Computed values

sodium niobate (NaNbO3) (Amm2, orthorhombic) was studied in HSE06@PBE, where its calculated direct gap Eg,dir equals 4.820 eV. Measurements on NaNbO3 (Pbcm) find a smallest direct gap of 4.45 eV (295 K, spectroscopic ellipsometry).